First-principles data

Experiment gives TiGe2 (Fddd) a volume of 15.97 Å³/atom (diffraction).
Task: estimate the PBE result for C54 TiGe₂ (Fddd).
Answer: atomic volume 16 Å³/atom

Q: What does r2SCAN give for ZrSnGe₂O₈ (P1̄)?
A: The ΔHf is -2.2 eV/atom.

Task: estimate the PBE result for the AgCuNiSn(110) surface (F4̄3m) (8.7 Å film).
Answer: work function Φ 4.4 eV

Task: estimate the rev-vdW-DF2 result for a nanosheet of CrPS₄ (C2/m) (1 layer).
Answer: cleavage energy 0.3 J/m²

Q: What does PBE+D3(BJ) give for In2Si2O7 (C2/m)?
A: The computed energy band gap is 2.9 eV.

Q: What does PET-OMat-S (machine-learned potential) give for the TiVSi₄(010) surface (Amm2) (7.0 Å film)?
A: The surface energy σ is 1.8 J/m².

Q: What does r2SCAN give for the neutral point defect V(C) in 3C-SiC (32-atom cell)?
A: The net spin magnetisation per cell is 2 μ_B and the maximum spin magnetic moment on a single atom is 0.132 μ_B.

Task: estimate the PBEsol result for HgCr₂S₄ (I4₁/amd) (remark: doubtful).
Answer: DOS within ~0.4 eV of EF 0.092 states/eV per atom and spin polarization near the Fermi level 39.39 %